Simulation summary

DFT-r2SCAN gives Fe2OCl4 in P-1, no. 2 an atomic volume of 25.9 A^3/atom.
r²SCAN+rVV10 predicts that EuHgPb in P63mc, no. 186 has an atomic volume of 28.4 A^3/atom.
r²SCAN+rVV10 predicts that CsAuCl2 in R-3m has an atomic volume of 33.1 A^3/atom.
r²SCAN+rVV10 predicts that SrCuTeO4 in Cc, no. 9 has an atomic volume of 14.7 A^3/atom.
DFT-r2SCAN predicts that LiBO2 in P3121 has an atomic volume of 7.0 A^3/atom. Experimentally, LiBO2 (P21/c) has a volume of 9.26 Å³/atom (diffraction).
r²SCAN+rVV10 gives KMn4AsTe3 in Cmcm, no. 63 an atomic volume of 30.2 A^3/atom.
DFT-r2SCAN gives RbSrBi in Pnma an atomic volume of 44.2 A^3/atom.
PBE+U gives KCrF3 in P3121 an atomic volume of 15.6 A^3/atom. Measurements on KCrF3 (I4/mcm) find a volume of 14.69 Å³/atom (diffraction).
r²SCAN+rVV10 predicts that Na3Bi in P63/mmc has an atomic volume of 27.9 A^3/atom.
DFT-r2SCAN gives KNaFe2AuO3 in C2, no. 5 an atomic volume of 17.5 A^3/atom.
DFT-r2SCAN gives CsTlSn in P-43m, no. 215 an atomic volume of 47.9 A^3/atom.
r²SCAN+U gives SrPrVO4 in I4mm, no. 107 an atomic volume of 13.4 A^3/atom.